First-principles data

At the BEEF-vdW level, B1 YbAs shows an a of 5.877 Å. Experiment gives it a = 5.698 Å (NaCl type). According to DFT-LDA, cattierite (CoS$_{2}$) has a magnetic moment of 0.00 μB per atom. In experiments on it, the saturation moment per atom is 0.3167 μB (cubic pyrite, single crystal, 2 K, SQUID magnetometry). According to r2SCAN0, chalcopyrite CuGaS2 [I-42d] has a total (electronic + ionic) dielectric constant of 8.2. Measurements on it find a static permittivity of 9.53 (average over crystal directions). According to rVV10, ZrGeO4 [I41/a] has an isotropic shear modulus of 86.6 GPa, an orientation-averaged Young's modulus of 227 GPa, an isotropic Poisson's ratio of 0.314, a C11 of 375 GPa, a C12 of 159 GPa and a C13 of 125 GPa. According to PBE0, chalcopyrite CdGeAs$_{2}$ has a C33 of 85.4 GPa, a C44 of 44.5 GPa and a C66 of 41.8 GPa. As measured, it has a C33 of 83.4 GPa (chalcopyrite, single crystal, 290 K, ultrasonic wave velocity), a C44 of 42.1 GPa (tetragonal, single crystal, 298 K) and a C66 of 40.8 GPa (chalcopyrite, single crystal, 290 K, ultrasonic wave velocity). At the r²SCAN level, monoclinic Cs1 In1 Te2 [C2/c, No. 15] shows an E$_{f}$ of -0.94 eV per atom. According to vdW-DF-cx, Ba2GdInSe5 [Cmc21] has a Gd spin moment of 6.89 μ_B. At the PBE0 level, cubic Co2 O4 Zn1 [Fd-3m, No. 227] shows an E$_{f}$ of -1.48 eV per atom.